{"compound": "wakefieldite (yttrium orthovanadate)", "system": "temperature: 300", "method": "HSE06", "lattice thermal conductivity along the most conductive direction at 300 K from the Boltzmann transport equation with HSE06 [W/mK]": 11.41, "average lattice thermal conductivity without isotope scattering at 300 K from the Boltzmann transport equation using HSE06 [W/mK]": 8.95, "HSE06-BTE ratio of four-phonon to total scattering for heat-conducting modes at T = 300 K [%]": 7.0, "mean free path above which phonons carry half of the heat at 300 K (Boltzmann transport, HSE06) [nm]": 22.0, "phonon thermal conductivity along a at 300 K from the BTE with HSE06 force constants [W/mK]": 7.70, "bb component of the lattice thermal conductivity tensor at 300 K (BTE with HSE06 force constants) [W/mK]": 7.70, "experiment": "thermal conductivity 8.9 W/(m K) (in the basal plane, 295 K, quasi-one-dimensional flash method)"}
{"compound": "N1 Ni2 W3", "space_group": "P4_132, #213", "system": "(100) surface, non-spin-polarized", "method": "r²SCAN", "work function Φ [eV]": 4.47}